With PW91, we obtain for a C substitutional on As (site 2 of 6) in trigonal Ga$_{2}$Al$_{3}$InAs$_{6}$ [P3m1] (16.7% C) a computed widest gap in the density of states around E$_{F}$ of 0.492 eV and a computed energy gap between occupied and unoccupied states of 0.000 eV.
Calculations on trigonal AlGa$_{2}$As$_{3}$ [P3m1] with HSE06@PBE yield a computed widest gap in the density of states around E$_{F}$ of 1.266 eV and a computed energy gap between occupied and unoccupied states of 1.266 eV.
With DFT-PBE, we obtain for an In substitutional on Cd (site 2 of 2) in monoclinic ZnCdMg$_{2}$O$_{4}$ [Cm] (1 in 4) a computed widest gap in the density of states around E$_{F}$ of 0.953 eV and a computed energy gap between occupied and unoccupied states of 0.000 eV.
With PBE+D3(BJ), we obtain for an In substitutional on Ga (site 3 of 3) in monoclinic AlGa$_{3}$O$_{6}$ [Cm] (1 in 9) a computed widest gap in the density of states around E$_{F}$ of 2.383 eV and a computed energy gap between occupied and unoccupied states of 2.383 eV. As measured, Al0.5Ga1.5O3 (alloy, monoclinic beta, C2/m) has a band gap of 5.15 eV (film, XPS energy loss onset).
With mBJ, we obtain for an As substitutional on Si (site 2 of 2) in tetragonal NiSi$_{3}$P$_{4}$ [I$\bar{4}$2m] (1 in 12) a computed widest gap in the density of states around E$_{F}$ of 0.423 eV and a computed energy gap between occupied and unoccupied states of 0.000 eV.
With revPBE+D3, we obtain for trigonal AlGa$_{2}$N$_{3}$ [P3m1] a computed widest gap in the density of states around E$_{F}$ of 2.517 eV and a computed energy gap between occupied and unoccupied states of 2.517 eV. In the lab, AlGa2N3 (alloy, P63mc) shows a band gap of 4.09 eV (film, photoluminescence peak).
With DFT-HSE06, we obtain for a sheet of BiTeI (bismuth telluroiodide) (under +0.75% of biaxial strain in its plane) a computed widest gap in the density of states around E$_{F}$ of 2.018 eV and a computed energy gap between occupied and unoccupied states of 2.018 eV.
Calculations on InAl3O6 [R3] with DFT-PBEsol yield a computed widest gap in the density of states around E$_{F}$ of 3.445 eV and a computed energy gap between occupied and unoccupied states of 3.445 eV.
Calculations on I substituting for Te in MgTe [F-43m] (1 in 16) with DFT-PBEsol yield a computed widest gap in the density of states around E$_{F}$ of 1.978 eV and a computed energy gap between occupied and unoccupied states of 0.000 eV. When undoped MgTe (F-43m) is measured, the band gap is 3.6 eV.
With DFT-HSE06, we obtain for GeSiO4 [Cmmm] (under -1.5% of biaxial strain in the (001) plane ({001} on the underlying tetragonal axes)) a computed widest gap in the density of states around E$_{F}$ of 5.348 eV and a computed energy gap between occupied and unoccupied states of 5.348 eV.
Calculations on Al substituting for Ge in Li2PbGeS4 [I-42m] (1 in 4) with mBJ yield a computed widest gap in the density of states around E$_{F}$ of 2.975 eV and a computed energy gap between occupied and unoccupied states of 0.000 eV. Experiment gives undoped Li2PbGeS4 (I-42m) a band gap of 2.41 eV.
With HSE06@PBE, we obtain for hexagonal Mg$_{2}$PbS$_{3}$O$_{12}$ [P6$_{3}$/m] a computed widest gap in the density of states around E$_{F}$ of 5.552 eV and a computed energy gap between occupied and unoccupied states of 5.552 eV.